| Crystal | Symmetry | Case | Theory | Result | experiment |
|---|---|---|---|---|---|
| Li2ClF | P4/mmm | - | r²SCAN | E_f -2.43 eV per atom | - |
| SnInLiTe4 | I-4 | - | r2SCAN+rVV10 | mass density 5.12 g/cm^3; formation energy ΔEcp relative to the most competing phases 30 meV atom⁻¹; E_coh 3.02 eV per atom | - |
| Pb2MoO5 | C2/m | no spin | PBE | E_f -1.67 eV per atom | Pb2MoO5 (C2/m): formation enthalpy = -1274 kJ/mol (298.15 K, solution calorimetry) |
| PdFe2Na3O6 | C2/m | - | r2SCAN+U | E_f -1.56 eV per atom | - |
| CoFe | P63/mmc | - | PBE | mean atomic volume 11.4 Å^3/atom | CoFe (Pm-3m): volume = 11.66 Å³/atom (diffraction) |
| Sn2Hf5Te3Se9 | Cm | - | r2SCAN+rVV10 | net magnetization 0.00 μ_B/atom | - |
| AgCsCl2 | I4/mcm | - | r²SCAN | mass density 3.83 g/cm^3; formation energy ΔEcp relative to the most competing phases 27 meV atom⁻¹; E_coh 2.98 eV per atom | - |
| FeGd2C2Br | Amm2 | - | PBE | mean atomic volume 18.4 Å^3/atom | - |
| ScSI | Pmmn | - | HSE06+D3 | calculated direct gap Eg^dir 2.57 eV; mass density 4.06 g/cm^3; formation energy ΔEcp relative to the most competing phases -4 meV atom⁻¹ | - |
| perovskite NiLaO3 | R-3c | - | r2SCAN+U | mean atomic volume 11.4 Å^3/atom | volume = 11.30 Å³/atom (diffraction) |
| trilithium niobate | P-3m1 | - | r²SCAN | net magnetization 0.00 μ_B/atom | - |
| RhNi2Nb | Pmmn | - | r²SCAN | mass density 10.09 g/cm^3; formation energy ΔEcp relative to the most competing phases 4 meV atom⁻¹; E_coh 5.67 eV per atom; Fermi-level density of states 0.36 per eV per atom | - |